Simulation summary

Q: What does PBE0 give for Al2GaNb3N8 (Pm, #6)?
A: The theoretical electronic band gap is 3.54 eV.

Task: estimate the TPSS result for MoS3 (molybdenum(VI) sulfide) (P4/ncc, #130).
Answer: theoretical electronic band gap 0.96 eV

Task: estimate the PBE+D4 result for a free-standing 2D crystal of ordered In0.5Ga0.5Te (P63mc, #186) (1 monolayer).
Answer: theoretical electronic band gap 1.40 eV

Q: What does HSE06@PBE give for ordered ZnS0.5Te0.5 (R3m, #160)?
A: The theoretical electronic band gap is 1.14 eV.
In the lab, ZnS0.5Te0.5 (alloy) shows a band gap of 2.36 eV.

Task: estimate the GGA-PBEsol result for scheelite-type calcium wolframate(001) surface (5.8 Å thick).
Answer: theoretical electronic band gap 4.13 eV

Task: estimate the HSEsol result for cubic stannous telluride(001) surface (15.7 Å thick).
Answer: theoretical electronic band gap 0.50 eV
In the lab, bulk SnTe (Fm-3m) shows a band gap of 0.18 eV.

Q: What does GGA-PBE give for a film with its surfaces parallel to the (001) planes of VC (vanadium(IV) carbide) (slab thickness of about 8 Å)?
A: The theoretical electronic band gap is 0.00 eV.

Q: What does RPBE give for the (100) surface of BiCuSeO (P4/nmm) (7.9 Å film)?
A: The theoretical electronic band gap is 0.53 eV.
Experiment gives bulk BiCuSeO (ZrSiCuAs type, P4/nmm) a band gap of 0.82 eV.

Task: estimate the GGA-PBE result for the (100) surface of Co3Pd (Imm2) (6.4 Å film).
Answer: theoretical electronic band gap 0.00 eV

Q: What does SCAN give for a (11-20)-oriented surface of TaP (tantalum monophosphide) (P-6m2, #187) (6.6 Å thick)?
A: The theoretical electronic band gap is 0.00 eV.
Experiment gives bulk TaP (I41md) a band gap of 0 eV (metallic, no gap).

Task: estimate the GGA-PBEsol result for rutile (titanium(IV) oxide).
Answer: theoretical electronic band gap 1.83 eV
In experiments on it, the band gap is 3.0 eV (rutile).

Task: estimate the GGA-PBE result for 1T-tantalum disulphide (P-3m1, #164).
Answer: theoretical electronic band gap 0.00 eV

Task: estimate the MS2 result for a (001)-oriented surface of Zr (zirconium) (Fm-3m, #225) (4.5 Å thick).
Answer: theoretical electronic band gap 0.00 eV
When bulk Zr (P63/mmc) is measured, the band gap is 0 eV (a metal, no gap).

Task: estimate the GGA-PBE result for BaAl2B2O7 (R32).
Answer: theoretical electronic band gap 4.67 eV
Measurements on BaAl2B2O7 (R32) find an optical gap of 6.19 eV.

Q: What does PBEsol+D3(BJ) give for rock-salt rubidium fluoride(001) surface (Fm-3m, #225) (16.8 Å thick) (remark: doubtful)?
A: The theoretical electronic band gap is 5.62 eV.
When bulk RbF (NaCl structure, Fm-3m) is measured, the band gap is 10.3 eV.

Task: estimate the vdW-DF-cx result for Ni2GeSi (Pmn21).
Answer: theoretical electronic band gap 0.00 eV

Q: What does HSE06@PBE give for the (0001) surface of Rh2O3 (R-3c) (9.3 Å film)?
A: The theoretical electronic band gap is 1.65 eV.
In the lab, bulk Rh2O3 (I, R-3c) shows a band gap of 1.4 eV.

Q: What does optB88-vdW give for rock-salt hafnium(III) nitride(001) surface (15.9 Å thick)?
A: The theoretical electronic band gap is 0.00 eV.
As measured, bulk HfN (Fm-3m) has a band gap of 0 eV (a metal, no gap).

Task: estimate the HSE result for a (001) film of TaAl12 (about 8 Å thick).
Answer: theoretical electronic band gap 0.00 eV

Task: estimate the GGA-PBE result for TaRuCoAl(110) surface (P4mm, #99) (8.8 Å thick).
Answer: theoretical electronic band gap 0.00 eV

Q: What does RPBE give for Fe3InC (Pm-3m, #221)?
A: The theoretical electronic band gap is 0.00 eV.

Q: What does LDA give for simple cubic germanium(001) surface (13.5 Å thick)?
A: The theoretical electronic band gap is 0.00 eV.

Q: What does HSE06@PBE give for the (100) surface of In2GaP3 (I-4m2) (6.1 Å film)?
A: The theoretical electronic band gap is 1.01 eV.

Q: What does HSE06@PBE give for a free-standing 2D crystal of ordered W0.5Mo0.5O3 (Pm, #6) (1 monolayer)?
A: The theoretical electronic band gap is 2.75 eV.